Calculated properties

Measurements on AlPtCa (Pnma) find a volume of 19.82 Å³/atom (293 K, diffraction). According to rSCAN, AlPtCa in P-62m has a V/N of 19.7 Å3/atom.
At the rev-vdW-DF2 level, SnLu2N in R-3m shows a V/N of 19.0 Å3/atom.
According to LAK, HfGeTe in P4/nmm (remark: doubtful) has an electronic density of states near the Fermi level (within about 0.2 eV) of 0.108 states/eV per atom.
According to TASK, In6As5Sb in P-4m2 has an electron effective mass m* of 0.03 m0.
At the vdW-DF-cx level, InCuSiS4 in I-4 (-1% (001) biaxial strain) shows a computed VBM–CBM gap of 1.68 eV.
At the r2SCAN level, Ag2IrY3 in P-3m1 shows an electronic density of states near the Fermi level (within about 0.2 eV) of 0.650 states/eV per atom, a direction-averaged Drude plasma frequency of 4.814 eV, an intraband plasma frequency ωp (E ∥ ab) of 4.835 eV, a c-axis Drude plasma frequency of 4.772 eV, a direction-averaged ρλ of 11.97 10⁻¹⁶ Ω m² and a ρλ perpendicular to the c-axis of 11.65 10⁻¹⁶ Ω m².
In the lab, ZrO2 (tetragonal, P42/nmc) at ambient pressure shows a = 5.11 Å (face-centred fluorite-type cell) and a density of 6.1 g/cm³. According to r2SCAN, tetragonal ZrO2 (under an applied pressure of 15 GPa) has an a-axis length of 3.539 Å, a lattice parameter c of 5.062 Å, a mass per unit volume of 6.455 g/cm^3, an average nearest-neighbor distance of 2.073 Å, a shortest O–neighbor distance in the first coordination shell of 2.073 Å and a d_max from O to its first coordination shell of 2.073 Å.
Experiment gives unstrained MnPt (L1_0, P4/mmm) a = 2.83, c = 3.665 Å (primitive tetragonal cell). At the r2SCAN level, CuAu-I-type MnPt (+2.25% (110) biaxial strain) shows an a-axis length of 2.840 Å, a lattice parameter c of 3.743 Å, a mass per unit volume of 13.77 g/cm^3, an average nearest-neighbor distance of 2.711 Å, a shortest Pt–neighbor distance in the first coordination shell of 2.711 Å and a d_max from Pt to its first coordination shell of 2.840 Å.
At the PBEsol level, AlNb2Sb3 in P-4m2 shows a V/N of 20.0 Å3/atom.
According to r2SCAN, ordered Cs0.5Rb0.5HgBi in P4mm has a lowest zone-center optical phonon frequency (negative if imaginary) of 35.83 cm^-1.
At the PET-OMat-S (machine-learned potential) level, GaGe2P in I-42d shows an incompressibility of 59 GPa.
According to HISS, Pb3Sn2Se4Te in R3m (+2.25% shear strain between [0001] and [1-100]) (remark: doubtful: the cells may differ in a second way, such as a distortion that only some of them made, so their differences needn't come from the stated change) has a ΔE vs. the undeformed cell of -0.324 meV/atom and a shear stress σs of 0.524 GPa.
At the HSE06 level, Y4AsP2Se in P2/m (-0.75% (001) biaxial strain) shows a computed VBM–CBM gap of 0.00 eV.
According to HSE06, ordered Mg0.5Hg0.5O in R-3m (under uniaxial strain of +2.4% in the [0001] direction, other dimensions fixed) has a computed Eg (direct) of 3.536 eV.
At the SCAN level, MoTa2Si6 in C222 shows an electronic density of states near the Fermi level (within about 0.2 eV) of 0.290 states/eV per atom.
At the PBEsol level, MoN2 in Fd-3m shows a lowest zone-center optical phonon frequency (negative if imaginary) of 69.06 cm^-1.
According to PET-OMat-S (machine-learned potential), Mg2CdZn2Se5 in R3m (+1.5% biaxial strain in the (0001) plane, other dimensions held) has a ΔE vs. the undeformed cell of 3.989 meV/atom and a mean biaxial stress (tension positive) of 1.575 GPa.
At the r2SCAN+rVV10 level, SnSb2Te4 in R-3m shows a lowest zone-center optical phonon frequency (negative if imaginary) of 33.39 cm^-1.
According to r2SCAN, ordered Al0.5In0.5O in I4mm (ε_[110] = +1%, uniaxial) has a ΔE vs. the undeformed cell of 1.292 meV/atom and an axial stress under uniaxial loading (tensile positive) of 2.750 GPa.
At the r2SCAN level, MoVGe4 in C2/m shows a ΔHf of -0.09 eV/atom.
At the PBEsol level, AlLi2 in Cmcm (in the Li2Ga lattice) shows a lowest zone-center optical phonon frequency (negative if imaginary) of 118.1 cm^-1.
According to HSE06, InNaRbKF6 in F-43m has a ΔHf of -2.85 eV/atom.
At the r2SCAN level, ordered Ga0.5Al0.5As0.5Sb0.5 in R3m (strained +1.5% in shear between [11-20] and [0001]) shows a lowest zone-center optical phonon frequency (negative if imaginary) of 42.40 cm^-1.
According to HSE06, BaCu2Al in R-3m (remark: without LO-TO splitting) has a highest-frequency Γ mode without LO–TO splitting of 294 cm^-1.
At the PBEsol level, V2CO in I4_1/amd shows a V/N of 8.9 Å3/atom.
Experimentally, BaCu2SnS2Se2 (P31) has a band gap of 1.63 eV. At the vdW-DF3-opt1 level, BaCu2SnS2Se2 in C2 shows a computed VBM–CBM gap of 0.64 eV.
At the r2SCAN+SOC level, PbMg2Se4 in I-42m (remark: doubtful) shows an electron effective mass m* of 0.65 m0.
According to HSE06, ordered Sr0.5Ca0.5Ag in Amm2 has an electronic density of states near the Fermi level (within about 0.2 eV) of 0.513 states/eV per atom and a mean carrier speed at the Fermi energy of 5.529 10⁵ m/s.
According to PBEsol, Zr3Co4Zn in R-3m has a C13 of 114.6 GPa, a C33 of 249.5 GPa, a C44 of 49.65 GPa, a maximum site-projected spin moment of 0.740 μ_B, a Poisson's ratio from the Hill-averaged bulk and shear moduli of 0.341 and an aggregate compressional wave velocity VP of 5.367 km s⁻¹.
Experiment gives SnZnO3 (R-3) a band gap of 3.7 eV (powder, optical absorption). According to RS-DDH, ilmenite SnZnO3 has a computed Eg (direct) of 4.062 eV.
According to GW (G0W0@HSE06), MgAgLiSiSe3Te in P1 has a computed Eg (direct) of 2.884 eV.
At the r2SCAN level, ZnAu2SiO4 in I-4 (in the Ag2ZnSiO4 lattice) shows an electronic density of states near the Fermi level (within about 0.2 eV) of 0.412 states/eV per atom.